Simulation summary

We ran DFT (PBEsol) on tetragonal MoRu2Al [P4/mmm] and found that its volume is 14 Å³ per atom.

Experimentally, Na2O (Fm-3m) has a volume of 14.25 Å³/atom (diffraction). We ran rSCAN on cubic sodium monoxide [Fm-3m] and found that its volume is 14 Å³ per atom.

When rhombohedral AlBN2 [R3m] (+1.5% equibiaxial strain in (0001)) is calculated with MS2, the volume is 8 Å³ per atom.

We ran DFT (PBEsol) on trigonal TiRu3Nb2 [P-3m1] and found that its volume is 15 Å³ per atom.

In experiments on unstrained CdSe (P63mc), the volume is 28.05 Å³/atom (diffraction). We ran PET-MAD-S 1.6+D3(BJ) (machine-learned potential) on sphalerite-type cadmium(II) selenide (+0.8% equibiaxial strain in (111)) and found that its volume is 29 Å³ per atom.

In the lab, PbFCl (P4/nmm) shows a volume of 20.31 Å³/atom (diffraction). When matlockite (PbFCl) [P4/nmm] is calculated with DFT (PBEsol), the volume is 20 Å³ per atom.

When tetragonal B2AsBi [P-4m2] is calculated with rSCAN, the volume is 17 Å³ per atom.

We ran r2SCAN meta-GGA on Hf2Ge [I4/mcm] (+1.5% biaxial strain in the (001) plane) and found that its volume is 20 Å³ per atom.

In the lab, unstrained PtGa2 (Fm-3m) shows a volume of 17.21 Å³/atom (diffraction). We ran DFT (PBE) on fluorite-type PtGa2 (-1% equibiaxial strain in (110)) and found that its volume is 18 Å³ per atom.

Experiment gives Li2Se (Fm-3m) at ambient pressure a volume of 18.05 Å³/atom (diffraction). When antifluorite Li2Se [Fm-3m] (at 6 GPa) is calculated with r2SCAN+D4, the volume is 15 Å³ per atom.

When B1 hafnium(IV) carbide is calculated with DFT (PBE), the volume is 13 Å³ per atom.

When LaNbO4 (C2/c) at ambient pressure is measured, the volume is 13.95 Å³/atom (diffraction). We ran PET-OMAD-S (machine-learned potential) on fergusonite LaNbO4 [C2/c] (at 8 GPa) and found that its volume is 13 Å³ per atom.

We ran PET-MAD-S 1.6 (machine-learned potential) on InBPSb [R3m] (-1.5% biaxial strain in the (0001) plane) and found that its volume is 21 Å³ per atom.

When cubic perovskite barium lithium fluoride (+3% uniaxial deformation along [001]) is calculated with WC, the volume is 13 Å³ per atom.

When tetragonal AlB2N3 [I-4m2] (+0.8% equibiaxial strain in (001)) is calculated with revPBE, the volume is 8 Å³ per atom.

When tetragonal AlBP2 [P-4m2] (under 10 GPa pressure) is calculated with PET-OMAD-S (machine-learned potential), the volume is 14 Å³ per atom.

Experimentally, unstrained CaZn2Sb2 (P-3m1) has a volume of 25.50 Å³/atom (diffraction). When trigonal CaZn2Sb2 [P-3m1] (-1.5% equibiaxial strain in (0001)) is calculated with DFT-LDA, the volume is 24 Å³ per atom.

When rhombohedral Ti2CN [R-3m] is calculated with DFT (PBEsol), the volume is 10 Å³ per atom.

We ran DFT (PBEsol) on cubic ordered Cs0.75K0.25H [Pm-3m] and found that its volume is 29 Å³ per atom.

When Ru (P63/mmc) is measured, the volume is 13.55 Å³/atom (diffraction). When hexagonal close-packed elemental ruthenium is calculated with DFT (PBE), the volume is 14 Å³ per atom.

We ran MACE-MPA-0 (machine-learned potential) on tetragonal Ag2BC2 [I4/mmm] (remark: doubtful: it relaxed to a cell whose proportions differ from the given one's by over 8%) and found that its volume is 12 Å³ per atom.

When orthorhombic ordered Nb0.5Ta0.5Mo [Cmmm] is calculated with DFT-LDA, the volume is 16 Å³ per atom.

Experimentally, Ca3PbO (Pm-3m) has a volume of 22.77 Å³/atom (diffraction). When antiperovskite Ca3PbO [Pm-3m] is calculated with LAK, the volume is 23 Å³ per atom.

In the lab, LiAg (Pm-3m) shows a volume of 15.90 Å³/atom (diffraction). When hexagonal LiAg [P-6m2] is calculated with r2SCAN meta-GGA, the volume is 16 Å³ per atom.

When tetragonal TiNbWAl5 [P4/mmm] is calculated with DFT (PBE), the volume is 16 Å³ per atom.

We ran DFT (PBEsol) on tetragonal NiAgCu2 [P4/mmm] and found that its volume is 12 Å³ per atom.

We ran GFN1-xTB (tight binding) on trigonal ordered Ga0.5Al0.5P [P3m1] (-2% equibiaxial strain in (0001)) and found that its volume is 21 Å³ per atom.

Experimentally, TiH2 (I4/mmm) has a volume of 7.25 Å³/atom (diffraction). When ε-titanium(II) hydride [I4/mmm] is calculated with DFT-LDA, the volume is 7 Å³ per atom.

Measurements on Li3N (P6/mmm) find a volume of 11.36 Å³/atom (diffraction). We ran r2SCAN meta-GGA on beta-trilithium nitride and found that its volume is 8 Å³ per atom.

In experiments on CaWO4 (I41/a), the volume is 13.04 Å³/atom (298 K, diffraction). When scheelite calcium wolframate is calculated with PET-OMAD-S (machine-learned potential), the volume is 13 Å³ per atom.

When AlB2N2P [I-4m2] is calculated with r2SCAN+rVV10, the volume is 9 Å³ per atom.

When unstrained Na3P (P63/mmc) is measured, the volume is 23.32 Å³/atom (165 K, diffraction). When Na3As-type trisodium phosphide (+1% equibiaxial strain in (0001)) is calculated with PBEsol+D3(BJ), the volume is 22 Å³ per atom.